DFT results

formula & space group & theory & result & observed \\
\hline
iron oxyfluoride & Pna2$_{1}$ & r2SCAN+rVV10 & total magnetic moment per atom 0.00 μ_B/atom & - \\
manganese oxyhydroxide & P1 & r2SCAN+U+rVV10 & formation energy per atom -1.66 eV atom⁻¹ & MnO(OH) (monoclinic, P21/c): formation enthalpy = -577 kJ/mol (298 K) \\
Cs$_{2}$TlMoF$_{6}$ & Fm-3m & r2SCAN & mean atomic volume 20.8 Å3/atom & volume = 20.72 Å³/atom (diffraction) \\
Sc4Ru7Ge2As4 & Fmm2 & r2SCAN & calculated band gap E$_{g}$ 0.00 eV & - \\
α-sodium thiophosphate & - & r2SCAN & energy release (−ΔE) on reactive uptake of O$_{2}$ 5.61 eV per molecule; first-step O$_{2}$ uptake by mass 7.0 % & - \\
BaAgP & P6$_{3}$/mmc & r2SCAN & formation energy per atom -0.89 eV atom⁻¹ & - \\
K4MgZnSn2 & Pmma & HSE06 & calculated band gap E$_{g}$ 0.53 eV & - \\
BiCdS$_{2}$Cl & Pnma & PBE & mean atomic volume 24.9 Å3/atom & volume = 23.76 Å³/atom (293 K, diffraction) \\
Pt$_{3}$Ga & I4/mcm & r2SCAN & modulus of elasticity in shear 63.5 GPa; Young's modulus of elasticity 175 GPa & - \\
LiTiMnH6 & F-43m & r2SCAN & mean atomic volume 6.2 Å3/atom & - \\
K$_{2}$Ga$_{2}$Pb & I4/mmm & r2SCAN & total magnetic moment per atom 0.00 μ_B/atom & - \\
LiGdSiS4 & I222 & r2SCAN & mass per unit volume 3.67 g cm⁻³; ΔE vs. competing phases 65 meV per atom; cohesive energy 4.63 eV atom⁻¹ & - \\
KF3 & R-3m & HSE06 & calculated E$_{g}$^dir 4.32 eV & - \\
MnCo$_{2}$B$_{2}$ & Cmmm & r2SCAN & mean atomic volume 9.2 Å3/atom & - \\
ruthenium(III) bromide & Pmmn & r2SCAN+rVV10 & mass per unit volume 5.35 g cm⁻³; ΔE vs. competing phases -84 meV per atom; cohesive energy 3.19 eV atom⁻¹ & density = 5.42 g/cm³ (single crystal, directly measured density) \\
Hf2Al & I4/mcm & r2SCAN & mean atomic volume 20.2 Å3/atom & - \\
In$_{2}$TiBr$_{6}$ & I4/m & r2SCAN+rVV10 & mass per unit volume 4.76 g cm⁻³; ΔE vs. competing phases 11 meV per atom; cohesive energy 3.22 eV atom⁻¹ & - \\
ZrZnAl & Imma & r2SCAN & formation energy per atom -0.52 eV atom⁻¹ & - \\
NiCo2O2F4 & P42/mnm & r2SCAN+U & formation energy per atom -1.73 eV atom⁻¹ & - \\
KCo$_{4}$O$_{8}$ & P6$_{3}$/mmc & r2SCAN & formation energy per atom -1.30 eV atom⁻¹ & - \\
gadolinium chloride & P6$_{3}$/mmc & r2SCAN & formation energy per atom -2.37 eV atom⁻¹ & GdCl3 (P63/m): formation enthalpy = -245.5 kcal/mol (298 K) \\
Bi2ZnTiO6 & I4mm & r2SCAN+rVV10 & mean atomic volume 13.1 Å3/atom & - \\
Li$_{7}$N$_{2}$Cl & R-3m & HSE06 & calculated E$_{g}$^dir 2.58 eV & - \\
Rb$_{2}$Pt$_{3}$Te$_{4}$ & Fmmm & r2SCAN & formation energy per atom -0.71 eV atom⁻¹ & - \\